Calculations on Zr4Al3C6 (P63/mmc) (-3% uniaxial strain along [0001]) with r²SCAN yield a V/N of 12.1 Å³/atom.

With WC, we obtain for SnS2 (tin disulfide) (I-42d) (remark: doubtful: it relaxed to a cell whose proportions differ from the given one's by over 8%) a V/N of 26.9 Å³/atom.

Calculations on EuGe4Ir6 (P-6m2) with PBE+U yield a V/N of 16.3 Å³/atom.

Calculations on HfSSe (P3m1) (under uniaxial strain of -4.5% in the [0001] direction) with DFT-LDA yield a V/N of 21.1 Å³/atom.

With PET-OMat-S+D3(BJ) (machine-learned potential), we obtain for strontiofluorite (strontium fluoride) (-2.25% isotropic strain within the (001) plane) a V/N of 16.0 Å³/atom. In the lab, unstrained SrF2 (Fm-3m) shows a volume of 15.54 Å³/atom (diffraction).

Calculations on c-boron nitride (-2% isotropic strain within the (001) plane) with GGA-PBE yield a V/N of 5.8 Å³/atom. Experiment gives unstrained BN (F-43m) a volume of 5.91 Å³/atom (diffraction).

Calculations on SnGe (Cm) (-0.5% biaxial strain in the (001) plane) with GGA-PBE yield a V/N of 23.9 Å³/atom.

With SevenNet-0 (machine-learned potential), we obtain for PtSi (platinum silicide) (P2_13) a V/N of 15.1 Å³/atom. When PtSi (Pnma) is measured, the volume is 14.79 Å³/atom (diffraction).

With GGA-PBEsol, we obtain for AlGaP2S8 (C2) a V/N of 21.7 Å³/atom.

With r²SCAN, we obtain for MoP (molybdenum phosphide) (P6_3/mmc) a V/N of 14.5 Å³/atom. Experiment gives MoP (P-6m2) a volume of 14.35 Å³/atom (diffraction).

With PET-OMat-S (machine-learned potential), we obtain for Ti3TaAl8 (Imm2) (-2% biaxial strain in the (010) plane) a V/N of 15.6 Å³/atom.

With GGA-PBEsol, we obtain for C7GeSi6 (R3m) a V/N of 10.6 Å³/atom.

Calculations on antifluorite lithium telluride with rSCAN yield a V/N of 23.2 Å³/atom. As measured, it has a volume of 22.93 Å³/atom (diffraction).

With PET-OMAD-S (machine-learned potential), we obtain for MgCd4Se2Te3 (I-4m2) (+0.75% uniaxial strain along [110]) a V/N of 31.3 Å³/atom.

With CHGNet 0.3.0 (machine-learned potential), we obtain for HfO5W (I4mm) (under 3 GPa) a V/N of 18.9 Å³/atom.

Calculations on MoSeTe (P6_3mc) with rVV10 yield a V/N of 23.8 Å³/atom.

With MS2, we obtain for Cd2GeLi (F-43m) a V/N of 18.9 Å³/atom.

Calculations on CHf2N2Zr (Imm2) with PET-OMAD-S (machine-learned potential) yield a V/N of 11.8 Å³/atom.

Calculations on CN4Nb3V2 (Amm2) with r²SCAN yield a V/N of 10.1 Å³/atom.

Calculations on MnO3Ru (R3c) (+2% isotropic strain within the (0001) plane) with CHGNet 0.3.0 (machine-learned potential) yield a V/N of 11.1 Å³/atom.

Calculations on AlH3 (R-3c) (-2.4% biaxial strain in the (0001) plane) with DFT-LDA yield a V/N of 7.5 Å³/atom. In the lab, unstrained AlH3 (Pnnm) shows a volume of 9.52 Å³/atom (293 K, diffraction).

With PET-OMat-S (machine-learned potential), we obtain for TaZn2 (Fd-3m) (under uniaxial strain of +1% in the [111] direction) a V/N of 15.0 Å³/atom.

Calculations on Hf2N3Nb (Cmcm) with r²SCAN yield a V/N of 11.3 Å³/atom.

Calculations on HgSr (Pm-3m) with r²SCAN yield a V/N of 31.4 Å³/atom. When it is measured, the volume is 30.93 Å³/atom (diffraction).

Calculations on Ni (nickel) (Fm-3m) with r²SCAN yield a V/N of 10.5 Å³/atom. When Ni (Fm-3m) is measured, the volume is 10.94 Å³/atom (diffraction).

With PBE+U, we obtain for O7RuSr3V (I4mm) a V/N of 13.2 Å³/atom.

Calculations on AlGa3O6 (Cm) (under uniaxial strain of +1% in the [010] direction) with PET-MAD-S 1.6+D3(BJ) (machine-learned potential) yield a V/N of 10.1 Å³/atom.

With GGA-PBE, we obtain for CN7Ti8 (Cmmm) (+1% isotropic strain within the (001) plane) a V/N of 9.8 Å³/atom.

With GFN1-xTB (tight binding), we obtain for Mo3ReS8 (P-6m2) (-1.5% uniaxial strain along [1-100]) (remark: doubtful: it relaxed to a cell whose proportions differ from the given one's by over 8%) a V/N of 17.6 Å³/atom.

With DFT-LDA, we obtain for HgSb2Si (R3m) (under 4.5 GPa) a V/N of 27.8 Å³/atom.

With GGA-PBEsol, we obtain for hcp lithium (+3.6% isotropic strain within the (11-20) plane) a V/N of 21.2 Å³/atom. In experiments on unstrained Li (P63/mmc), the volume is 21.34 Å³/atom (78 K, diffraction).

With GGA-PBE, we obtain for Ge8S3Se2Te3 (C2/m) a V/N of 23.6 Å³/atom.